First-principles data

| Crystal | Symmetry | Method | Shear modulus [GPa] | Young's modulus [GPa] | Poisson ratio | Density [g/cm³] | Hydrostatic bulk modulus [GPa] | Universal anisotropy index | lab value |
|---|---|---|---|---|---|---|---|---|---|
| Zr2NiGe2 | C2/m | DFT (r2SCAN) | 82.9 | 210 | 0.27 | 7.62 | 151 | 0.32 | - |
| hexagonal Ti2AgC | P63/mmc, No. 194 | DFT (r2SCAN) | 64.2 | 166 | 0.29 | 6.34 | 131 | 1.4 | - |
| triclinic C28H26Si2 | P-1, No. 2 | r²SCAN+rVV10 | 3.9 | 10.2 | 0.32 | 1.20 | 8.5 | 6.3 | - |
| MgCdS2 | Cm | DFT (r2SCAN) | 19.0 | 51.5 | 0.36 | 3.48 | 59.9 | 1.3 | - |
| rhombohedral Ga2O3 | R3m, No. 160 | DFT (r2SCAN) | 82.0 | 218 | 0.33 | 6.11 | 213 | 0.97 | Ga2O3 (C2/m): bulk modulus = 182.6 GPa (single crystal, resonant ultrasound spectroscopy); Ga2O3 (hexagonal): density = 6440 kg/m³; Ga2O3 (β, C2/m): shear modulus = 88 GPa (298 K, Voigt average of measured single-crystal stiffnesses), Young's modulus = 228 GPa (298 K, Voigt average of measured single-crystal stiffnesses), Poisson's ratio = 0.295 (single crystal) |
| rhombohedral Ti3Nb3Si2 | R32, No. 155 | DFT (r2SCAN) | 65.0 | 172 | 0.32 | 6.19 | 160 | 0.21 | - |
| orthorhombic Ni2MnS4 | Imma, No. 74 | DFT (r2SCAN) | 43.6 | 111 | 0.28 | 4.48 | 82.6 | 0.07 | - |
| monoclinic NaRuH2Cl8 | C2/m, No. 12 | r²SCAN+rVV10 | 7.0 | 17.6 | 0.26 | 2.54 | 11.8 | 1.3 | - |
| monoclinic Pt2Zn | P2/m, No. 10 | DFT (r2SCAN) | 69.8 | 190 | 0.36 | 17.3 | 221 | 0.97 | - |
| La2MgS4 | Pnma | r²SCAN+rVV10 | 18.5 | 50.2 | 0.35 | 3.64 | 55.4 | 0.27 | - |
| tetragonal CaCu4Ag8 | I4/mmm, No. 139 | DFT (r2SCAN) | 31.1 | 84.7 | 0.36 | 8.89 | 101 | 0.39 | - |
| Sr2Fe(CN)2 | Ibam | DFT (r2SCAN) | 48.5 | 126 | 0.30 | 4.70 | 98.5 | 1.5 | - |
| tetragonal Ba2Ta5O9 | P4/mmm, No. 123 | DFT (r2SCAN) | 126 | 315 | 0.25 | 10.4 | 206 | 0.20 | - |
| MgSiB | R3m | DFT (r2SCAN) | 69.8 | 170 | 0.22 | 2.50 | 96.7 | 2.7 | - |
| monoclinic BaCF | C2/m, No. 12 | DFT (r2SCAN) | 13.3 | 36.6 | 0.37 | 4.33 | 46.9 | 6.7 | - |
| monoclinic La4RuRh2 | C2/m, No. 12 | DFT (r2SCAN) | 17.0 | 46.7 | 0.37 | 7.97 | 57.2 | 1.0 | - |
| tetragonal Sr3Te2S | I4/mmm, No. 139 | r²SCAN+rVV10 | 26.1 | 64.2 | 0.23 | 4.49 | 40.0 | 0.82 | - |
| tetragonal Ca4As2N | I4/mmm, No. 139 | DFT (r2SCAN) | 35.9 | 89.2 | 0.24 | 3.30 | 58.1 | 0.19 | - |
| orthorhombic Sr2GaSnBi | Pmmn, No. 59 | r²SCAN+rVV10 | 16.6 | 43.2 | 0.30 | 5.78 | 35.4 | 1.3 | - |
| tetragonal Zr3Sb | I-4, No. 82 | DFT (r2SCAN) | 52.3 | 135 | 0.30 | 7.08 | 110 | 0.10 | - |
| tetragonal CrIr2Zn | P4/mmm, No. 123 | DFT (r2SCAN) | 110 | 286 | 0.30 | 15.3 | 233 | 1.2 | - |
| tetragonal SrAg2SnSi | I4mm, No. 107 | DFT (r2SCAN) | 33.0 | 84.9 | 0.29 | 6.56 | 66.3 | 0.28 | - |
| Ti5Co4In | P4/mmm | DFT (r2SCAN) | 71.0 | 182 | 0.28 | 6.75 | 137 | 0.42 | - |
| tetragonal Ta2Co2InSb | I-42d, No. 122 | DFT (r2SCAN) | 92.5 | 236 | 0.28 | 11.5 | 177 | 0.15 | - |